First-principles data

Within PBE, ordered ZnS0.5Te0.25Se0.25 in P-4m2, no. 115 (1 + 1 superlattice) is found to have a calculated band gap of 0.99 eV. A sheet of MnBi2Te4 was studied in rSCAN, where its net magnetic moment equals 0.71 μB per atom. Within HSEsol, a sheet of GaSe is found to have an electron affinity of 3.52 eV. Within GLLB-SC, PbTiO3 in Amm2, no. 38 is found to have a hole mass (harmonic mean over directions) of 0.582 m_e. cubic HfO2 was studied in PBEsol, where its density equals 10.88 g/cm³, its mean distance to the nearest neighbour equals 2.185 Å, its lattice constant a equals 5.047 Å and its mean distance from Hf to its 8 nearest neighbours equals 2.185 Å. In the lab, it shows a density of 10.3 g/cm³ (fluorite, high-temperature phase) and a = 5.11 Å (cubic). Within HSE06@PBE, ZrSSe in P3m1, no. 156 is found to have a calculated band gap of 1.29 eV. As measured, ZrSSe (P-3m1) has a band gap of 1.46 eV (single crystal, n-type, approximate). A sheet of InSbSe2Te was studied in PBE+D4+SOC (remark: doubtful), where its electron affinity equals 4.98 eV. Within CHGNet 0.3.0 (machine-learned potential), CaBrCl in F-43m, no. 216 (1 + 1 superlattice) is found to have a volume of 28.1 Å³ per atom. Within optB88-vdW, LaYCF in P3m1, no. 156 (3 + 3 superlattice) is found to have a volume of 18.0 Å³ per atom. MnFePtNi in R3m, no. 160 was studied in LDA (VWN) (remark: not the ground state; doubtful: the average over energy may be far from the value at the Fermi level itself, and can even change the other way), where its density of states within about 0.4 eV of the Fermi level equals 1.343 states/eV per atom. Within HSE06@PBE, ordered Zn0.5Cd0.5Te in P3m1, no. 156 (4 + 4 superlattice) is found to have a calculated band gap of 1.34 eV. A sheet of WS2 was studied in PBE+D3(BJ), where its electron affinity equals 3.73 eV. A sheet of CdCl2 (two layers, turned 180°, Cl over a deeper Cl) was studied in HSE03, where its calculated band gap equals 4.93 eV. Within PBEsol, NaAgCl2 in P4/nmm, no. 129 (2 + 2 superlattice) is found to have a hole mass (harmonic mean over directions) of 0.723 m_e. Within HSE06+D3(BJ), a sheet of Bi2SSe2 (two layers, parallel, Se over Se) is found to have an electron affinity of 4.88 eV. Within PET-OMat-S+D3(BJ) (machine-learned potential), a sheet of ScGaS3 (two layers, parallel, S over S) is found to have a binding energy of the two layers of 0.335 J/m². Within PBEsol, ZrWSn2Se4S4 in C2/m, no. 12 (1 + 1 superlattice) is found to have a density of states within about 0.4 eV of the Fermi level of 0.441 states/eV per atom. Within revPBE, wurtzite GaN is found to have a calculated band gap of 1.77 eV. As measured, it has a band gap of 3.44 eV (direct). A15 Nb3Ge was studied in r²SCAN, where its volume equals 17.0 Å³ per atom. As measured, it has a volume of 17.25 Å³/atom (diffraction). Within PBE, Sc2Nb2AuAg in Cm is found to have a lattice constant a of 13.04 Å, a lattice constant b of 3.026 Å, a lattice constant c of 6.031 Å, a density of 8.326 g/cm³, a mean distance to the nearest neighbour of 2.965 Å and a β of the conventional cell of 103.4 °. Within PET-OMat-S (machine-learned potential), MnFeCo2Pt2Ni2 in Pmmm, no. 47 (1 + 1 superlattice) is found to have a shear modulus (Hill average) of 92.70 GPa, a Young's modulus (Hill average) of 231.8 GPa, a Poisson's ratio (Hill average) of 0.250, a longitudinal speed of sound in a polycrystal of 4.770 km/s, a transverse speed of sound in a polycrystal of 2.753 km/s and an elastic Debye temperature of 392.2 K. Within PBEsol, LiCuClBr in Pm, no. 6 (1 + 1 superlattice) is found to have a mean distance from Cu to its 4 nearest neighbours of 2.372 Å and a mean distance from Li to its 4 nearest neighbours of 2.413 Å. Within r²SCAN, Zr2CN in P4/nmm, no. 129 is found to have a density of states within about 0.4 eV of the Fermi level of 0.211 states/eV per atom. ordered In0.5Al0.25Ga0.25As in Pm, no. 6 (3 + 3 superlattice) was studied in r²SCAN, where its volume equals 25.5 Å³ per atom. Within HSE06, ordered Mg0.25Cd0.25Zn0.5O in Pm, no. 6 (1 + 1 superlattice) is found to have a calculated band gap of 2.31 eV. Within HSE06@PBE, a sheet of WSe2 (two layers, turned 180°, Se over a hollow) is found to have an electron affinity of 3.30 eV. Within PBE+D3(BJ), a sheet of WSTe (two layers, turned 180°, S over Te) (remark: doubtful) is found to have an ionization potential of 3.11 eV. Within r²SCAN, PdPtGeSi in Pm, no. 6 (1 + 1 superlattice) is found to have a density of states within about 0.4 eV of the Fermi level of 0.253 states/eV per atom. Within LAK, MoVS2TeSe in P3m1 (1 + 1 superlattice) is found to have a density of states within about 0.4 eV of the Fermi level of 0.250 states/eV per atom, a spin polarisation near the Fermi level of -25.21 % and a largest spin moment on one atom of 1.028 μB. Within PBEsol, Ni4SbPAs2 in Pmm2 (1 + 1 superlattice) is found to have a volume of 14.2 Å³ per atom. Within SevenNet-0 (machine-learned potential), TaVC in P3m1 is found to have an elastic constant C44 of 63.78 GPa, a highest zone-centre vibration of the computed cell of 542.4 cm⁻¹, a Poisson's ratio (Hill average) of 0.327, a longitudinal speed of sound in a polycrystal of 5.381 km/s, a transverse speed of sound in a polycrystal of 2.726 km/s and an elastic Debye temperature of 388.4 K. La2ScAlO6 in P4/mmm, no. 123 (2 + 2 superlattice) was studied in r²SCAN, where its formation energy equals -3.61 eV per atom.